Simulation summary

| compound | space group | system | functional | remark | result | observed |
|---|---|---|---|---|---|---|
| ordered AlSe0.5S0.5 | R3m | - | HSE06@PBE | - | theoretical band-gap energy 1.99 eV | - |
| Nb2W2Mo | C2/m | -3% biaxial strain in the (001) plane | GGA-PBE | - | electronic density of states near the Fermi level (within about 0.2 eV) 0.485 states/eV per atom | - |
| SbTaBi2Cl2 | P-6m2 | - | LDA | - | electronic density of states near the Fermi level (within about 0.2 eV) 0.462 states/eV per atom | - |
| CsRbPdBr5Cl | Imm2 | - | LDA | doubtful: it includes the strain energy of another functional's geometry | formation energy -1.31 eV atom⁻¹ | - |
| PbSi4Ge5 | I-4m2 | - | GFN1-xTB (tight binding) | without LO-TO splitting | maximum zone-center phonon frequency (no LO-TO splitting) 317 cm-1 | - |
| Mo2Pt2Cu | I4mm | - | GGA-PBE | - | density 14.50 g/cm^3; average distance from each atom to its closest neighbor 2.715 Å; unit cell dimension a 2.737 Å; lattice parameter c 19.75 Å; Pt-site bond length averaged over the 12 nearest neighbours 2.768 Å | - |
| rock-salt LaTe | Fm-3m | - | r2SCAN+rVV10 | doubtful: it includes the strain energy of another functional's geometry | formation energy -1.85 eV atom⁻¹ | formation enthalpy -279.2 kJ/mol (298 K, Knudsen effusion mass spectrometry) |
| In4Ga4SSe7 | Pm | - | PBEsol+D3(BJ) | - | directional harmonic mean hole mass ⟨1/mh*⟩⁻¹ 0.139 m₀ | - |
| IrCo2 | P-3m1 | +0.8% biaxial strain in the (0001) plane | GGA-PBEsol | - | volume per atom 12.0 A^3/atom | - |
| Sr2HfTiO6 | P4/m | - | GGA-PBE | doubtful: it includes the strain energy of another functional's geometry | formation energy -3.19 eV atom⁻¹ | - |
| Zr4SeTe7 | P3m1 | - | HSE | - | theoretical band-gap energy 0.00 eV | - |
| Cr4Zr4Si7 | I4/mmm | - | GGA-PBE | - | magnetization M 0.00 Bohr magnetons per atom | - |
| WSbBr | P-6m2 | - | rev-vdW-DF2 | doubtful: it includes the strain energy of another functional's geometry | formation energy 0.38 eV atom⁻¹ | - |
| TaMo2CN2 | Cm | -1.6% biaxial strain in the (100) plane | PET-OMat-S (machine-learned potential) | - | volume per atom 10.3 A^3/atom | - |
| BP | P63/mmc | - | LDA | - | volume per atom 15.5 A^3/atom | BP (F-43m): volume 11.68 Å³/atom (diffraction) |
| In2VPO8 | Amm2 | +3.6% biaxial strain in the (001) plane | MS2 | - | average electron effective mass 0.55 m₀ | - |